Crystal; Space group; System; Functional; Remark; Result; measured
CdHg2Zn3Te6; Pmm2; -; DFT-r2SCAN; -; volume per atom 31.8 Å³/atom; -
Cr3N2; R-3m, #166; -; DFT-HSE06; -; density of states within about 0.2 eV of the Fermi energy 0.441 states/eV per atom; -
Hf6Nb2CrIn3; Cmmm, #65; -; DFT-HSE06; -; density of states within about 0.4 eV of the Fermi energy 0.552 states/eV per atom; -
Mg3Sn2Te5; C2/m, #12; -; M11; -; calculated minimum vertical band gap 5.083 eV; -
barium indate; I-42m, #121; -; GW (G0W0@r2SCAN); -; calculated minimum vertical band gap 3.282 eV; Ba2In2O5 (Ima2): optical gap = 2.94 eV (at an unstated temperature, by diffuse reflectance spectroscopy, on a polycrystal)
RhNiZn2; P4/mmm, #123; -; DFT-HSE06; -; elastic Debye temperature θD 404.9 K; -
LaTi2MgC; P4/mmm, #123; -; PET-OMat-S (machine-learned potential); -; K0 80 GPa; -
W4Ni3; P6/mmm, #191; on the lattice of Ta4Ni3; DFT-r2SCAN; -; density of states within about 0.2 eV of the Fermi energy 1.244 states/eV per atom; -
GaAlNP; Pmn21; -; DFT-PBEsol; without LO-TO splitting; ω_max(Γ) 647 cm⁻¹; -
RbBrF2; P6_3/mmc, #194; +1.5% shear strain between [0001] and [1-100]; TPSS; -; calculated minimum vertical band gap 3.343 eV; -
LiNi2IO6; R3, #146; -; DFT-PBEsol; -; K0 133 GPa; -
GaBP2; P-4m2, #115; -; DFT (LDA); -; elastic Debye temperature θD 633.3 K; -